Simulation summary

[GGA-PBEsol] ScBi2FeO6 (R3, #146): unit cell dimension a = 5.644 Å, c lattice constant = 14.07 Å, theoretical density = 7.891 g/cc, ⟨dNN⟩ = 2.060 Å, shortest O–neighbor distance in the first coordination shell = 1.955 Å, longest O–neighbour distance in the first coordination sphere = 2.484 Å
[r²SCAN] WMo3N4 (P63mc, #186), +1% biaxial strain in the (0001) plane: unit cell dimension a = 5.785 Å, c lattice constant = 5.630 Å, theoretical density = 10.74 g/cc, ⟨dNN⟩ = 2.144 Å, shortest Mo–neighbor distance in the first coordination shell = 2.172 Å, longest Mo–neighbour distance in the first coordination sphere = 2.230 Å
[r²SCAN] WSiC2 (Cm, #8): unit cell dimension a = 26.91 Å, unit-cell parameter b = 3.086 Å, c lattice constant = 5.601 Å, theoretical density = 8.438 g/cc, ⟨dNN⟩ = 1.919 Å, β (conventional cell) = 93.47 degrees
[GGA-PBEsol] HfTiO4 (I41md, #109), +0.75% biaxial strain in the (001) plane: unit cell dimension a = 6.732 Å, c lattice constant = 6.136 Å, theoretical density = 6.935 g/cc, ⟨dNN⟩ = 1.971 Å, shortest Ti–neighbor distance in the first coordination shell = 1.943 Å, longest Ti–neighbour distance in the first coordination sphere = 2.046 Å; vs expt.: unstrained HfTiO4 (Pbcn): density = 7.21 g/cm³
[GGA-PBEsol] monoclinic HfO2, +3% biaxial strain in the (001) plane: unit cell dimension a = 5.230 Å, unit-cell parameter b = 5.311 Å, c lattice constant = 5.135 Å, theoretical density = 9.976 g/cc, ⟨dNN⟩ = 2.104 Å, shortest Hf–neighbor distance in the first coordination shell = 2.075 Å; vs expt.: HfO2 (P21/c): a = 5.117, b = 5.175, c = 5.291 Å (on the paper's own axes); unstrained HfO2 (monoclinic, baddeleyite type, P21/c): density = 10.108 g/cm³ (298 K, X-ray density)
[GGA-PBEsol] InGaPSb (P3m1, #156), -2.4% biaxial strain in the (0001) plane: unit cell dimension a = 4.123 Å, c lattice constant = 7.040 Å, theoretical density = 5.403 g/cc, ⟨dNN⟩ = 2.457 Å, shortest Sb–neighbor distance in the first coordination shell = 2.581 Å, longest Sb–neighbour distance in the first coordination sphere = 2.811 Å
[GGA-PBEsol] In2Ga3YN6 (P3m1, #156), -1.5% biaxial strain in the (0001) plane: unit cell dimension a = 3.343 Å, c lattice constant = 16.75 Å, theoretical density = 6.270 g/cc, ⟨dNN⟩ = 1.994 Å, shortest Y–neighbor distance in the first coordination shell = 2.139 Å, longest Y–neighbour distance in the first coordination sphere = 2.286 Å
[GGA-PBE] CuInO2 (P4mm, #99), at 16 GPa: unit cell dimension a = 3.891 Å, c lattice constant = 2.918 Å, theoretical density = 7.908 g/cc, ⟨dNN⟩ = 2.067 Å, shortest Cu–neighbor distance in the first coordination shell = 1.945 Å, longest Cu–neighbour distance in the first coordination sphere = 1.945 Å
[GGA-PBEsol] Y8O8STe3 (P4/mmm, #123), at 2 GPa: unit cell dimension a = 3.828 Å, c lattice constant = 24.10 Å, theoretical density = 5.895 g/cc, ⟨dNN⟩ = 2.427 Å, shortest S–neighbor distance in the first coordination shell = 3.239 Å, longest S–neighbour distance in the first coordination sphere = 3.962 Å
[DFT-LDA] Cs2CdSe2O6 (R-3m, #166): unit cell dimension a = 5.752 Å, c lattice constant = 20.16 Å, theoretical density = 5.450 g/cc, ⟨dNN⟩ = 2.013 Å, shortest Cd–neighbor distance in the first coordination shell = 2.305 Å, longest Cd–neighbour distance in the first coordination sphere = 2.305 Å; vs expt.: a = 5.825, c = 20.801 Å (298 K, diffraction)
[GGA-PBE] BeMnFeNi (P1, #1): unit cell dimension a = 4.408 Å, unit-cell parameter b = 6.475 Å, c lattice constant = 6.574 Å
[PBE+D3(BJ)] HfSeTe (C2/m, #12): unit cell dimension a = 14.24 Å, unit-cell parameter b = 3.805 Å, c lattice constant = 6.589 Å, theoretical density = 7.958 g/cc, ⟨dNN⟩ = 2.733 Å, β (conventional cell) = 115.8 degrees
[GGA-PBEsol] FeSi-type RuGe: unit cell dimension a = 4.831 Å, theoretical density = 10.23 g/cc, ⟨dNN⟩ = 2.447 Å; vs expt.: a = 4.85 Å (cubic)
[GGA-PBE] ScCr4P2 (P42/mnm, #136): unit cell dimension a = 6.845 Å, c lattice constant = 3.851 Å
[GGA-PBE] La4InSnSi4 (P4/m, #83), at 3 GPa: unit cell dimension a = 7.413 Å, c lattice constant = 4.436 Å, theoretical density = 6.142 g/cc, ⟨dNN⟩ = 2.784 Å, shortest Sn–neighbor distance in the first coordination shell = 3.013 Å, longest Sn–neighbour distance in the first coordination sphere = 3.013 Å
[rev-vdW-DF2] TaNbW2Se8 (Pmm2, #25), +0.8% biaxial strain in the (010) plane: unit cell dimension a = 3.400 Å, unit-cell parameter b = 12.91 Å, c lattice constant = 5.899 Å, theoretical density = 8.167 g/cc, ⟨dNN⟩ = 2.577 Å, shortest Ta–neighbor distance in the first coordination shell = 2.580 Å